| compound | symmetry | system | measured | method | remark | result |
|---|---|---|---|---|---|---|
| Sr2HfZrO6 | I4/m | +1.6% biaxial strain in the (001) plane, other dimensions held | - | r²SCAN | - | strain energy E_s 7.554 meV/atom; mean in-plane normal stress in the tension-positive convention 5.293 GPa |
| Fe3Ni4Hg | Pmmm | -0.8% biaxial strain in the (001) plane | - | PET-OMat-S (machine-learned potential) | - | cell volume per atom 12.3 Å^3/atom |
| EuReC2 | Cmcm | - | - | PBE+U | - | formation enthalpy 0.11 eV/atom |
| Cd2SSe | P3m1 | +1% uniaxial strain along [0001] | - | Stillinger-Weber (force field) | without LO-TO splitting | highest-frequency Γ mode without LO–TO splitting 361 1/cm |
| Ag6InSn | Pmm2 | +0.5% (100) biaxial strain | - | CHGNet 0.3.0 (machine-learned potential) | - | cell volume per atom 20.2 Å^3/atom |
| zinc-blende indium arsenide | - | uniaxial strain ε = +2% along [001] | unstrained InAs (zinc blende, F-43m): band gap 0.36 eV | HSE03 | - | calculated VBM–CBM gap 0.21 eV |
| YLaCo2Si2 | P4mm | under 6 GPa | - | PBE | - | electronic density of states near the Fermi level (within about 0.2 eV) 0.747 states/eV per atom |
| Mo3Ag | P2/m | - | - | PET-OMAD-S (machine-learned potential) | - | cell volume per atom 15.6 Å^3/atom |
| PdNiGe2 | P21/m | - | - | LDA | - | a-axis length 5.507 angstrom; lattice constant b 3.467 angstrom; unit cell dimension c 5.938 angstrom; crystallographic density D_x 9.092 g/cm3; average nearest-neighbour interatomic distance 2.368 angstrom; lattice angle β of the conventional cell 90.30 degrees |
| InGaSe2 | P3m1 | - | - | r2SCAN+D3(BJ) | - | cell volume per atom 26.9 Å^3/atom |
| Sn4GeSi7 | Pm | -1% (001) biaxial strain | - | PET-OMAD-S (machine-learned potential) | - | strain energy E_s 2.071 meV/atom; mean in-plane normal stress in the tension-positive convention -1.385 GPa |
| InAsS4 | - | nanosheet, strained +4% along both in-plane axes | - | PBE | doubtful: the average over energy may be far from the value at the Fermi level itself, and can even change the other way | electronic density of states near the Fermi level (within about 0.2 eV) 0.428 states/eV per atom |
| Mg3ZnO4 | Pm-3m | - | - | PBEsol+D3(BJ) | - | cell volume per atom 9.2 Å^3/atom |
| NaScZn4As4 | P2/m | - | - | r²SCAN | - | formation enthalpy -0.61 eV/atom |
| NaCl-type barium sulfide | - | - | band gap 3.8 eV (rock salt, indirect) | GW (G0W0@LDA) | - | calculated VBM–CBM gap 3.65 eV |
| fcc palladium | - | - | - | PBEsol | - | electronic density of states near the Fermi level (within about 0.2 eV) 2.142 states/eV per atom; mean carrier speed at the Fermi energy 2.975 10⁵ m/s |
| P-gold(I) bromide | - | - | volume 28.02 Å³/atom (diffraction) | PBE+D3 | - | cell volume per atom 27.6 Å^3/atom |
| VMo2Mn6Ni3 | R-3m | - | - | PBE | - | cell volume per atom 12.0 Å^3/atom |
| Pb2ZrNbO6 | Fm-3m | +0.8% biaxial strain in the (001) plane | - | PBEsol | - | electronic density of states near the Fermi level (within about 0.2 eV) 0.378 states/eV per atom; strain energy E_s 1.802 meV/atom; mean in-plane normal stress in the tension-positive convention 2.857 GPa |
| FeB5Si4 | R3m | - | - | PBE | - | maximum local spin moment 1.470 Bohr magnetons |
| GeSSe | P2/m | - | - | optB88-vdW | - | bulk modulus K 40 GPa |
| SiGe | P63/mmc | - | - | r²SCAN | - | cell volume per atom 17.8 Å^3/atom |
| RuNiGe4 | R-3m | +2% biaxial strain in the (10-10) plane, other dimensions held | - | r²SCAN | - | electronic density of states near the Fermi level (within about 0.2 eV) 0.475 states/eV per atom; strain energy E_s 10.57 meV/atom; mean in-plane normal stress in the tension-positive convention 5.279 GPa |
| CsRbPtCl6 | F-43m | - | - | PBE | - | cell volume per atom 31.3 Å^3/atom |